Formula	Space group	System	Functional	Remark	Result	experiment
Sb4Al2N3As3	P3m1	on the lattice of In4Al2N3As3	DFT (PBEsol)	-	⟨d_NN⟩ 2.276 Å; mean radius of the first coordination shell around the antimony site 2.460 Å	-
Ge₂InGaTe₅	No. 156	-	rev-vdW-DF2	-	heat of formation -0.15 eV atom⁻¹	-
gallium(III) nitride (GaN)	No. 194	-	r2SCAN+D4	without LO-TO splitting	highest-frequency Γ mode without LO–TO splitting 675 1/cm	GaN (F-43m): highest zone-centre phonon 552 cm⁻¹
AuZn₃B	No. 191	pressure: 6 GPa	MACE-MPA-0 (machine-learned potential)	-	atomic volume 13.4 Å³ per atom	-
YIn2GaO6	R3	+2% uniaxial strain along [1-100]	PET-OMat-S+D3(BJ) (machine-learned potential)	-	total energy per atom referenced to zero strain 2.451 meV per atom; uniaxial stress (+ tensile, − compressive) 3.209 GPa	-
Nb3Mo3PtAl	R3	-	SevenNet-l3i5 (machine-learned potential)	-	softest optical mode frequency at q = 0 (negative if unstable) 95.93 1/cm	-
AgInCuSn	No. 6	pressure: 1.5 GPa	DFT (PBEsol)	-	cell parameter a 5.453 Å; cell parameter along the b axis 4.225 Å; lattice parameter c 6.653 Å; density ρ 8.777 g/cm^3; ⟨d_NN⟩ 2.692 Å; shortest Ag nearest-neighbour distance 2.661 Å	-
HfZrTiN₃	No. 156	ε_biax = -0.5% in the (0001) plane	PET-OMat-S (machine-learned potential)	-	total energy per atom referenced to zero strain 0.732 meV per atom; average in-plane stress (σ_xx + σ_yy)/2 (tensile > 0) -2.105 GPa	-
R-Nb2O5	C2/m	+1.5% uniaxial strain along [010], other dimensions held	DFT (PBEsol)	doubtful	total energy per atom referenced to zero strain 2.917 meV per atom	-
LiAgIn₂Se₄	No. 82	-	PET-OMAD-S (machine-learned potential)	-	softest optical mode frequency at q = 0 (negative if unstable) 43.29 1/cm	-
wilkmanite (trinickel tetraselenide)	No. 12	ε_biax = +1.5% in the (010) plane	LAK	-	average DOS within approximately ±0.2 eV of the Fermi level 0.575 states/eV per atom	-
HfZrSnSe6	P3m1	-	rev-vdW-DF2	doubtful: it includes the strain energy of another functional's geometry	heat of formation -1.03 eV atom⁻¹	-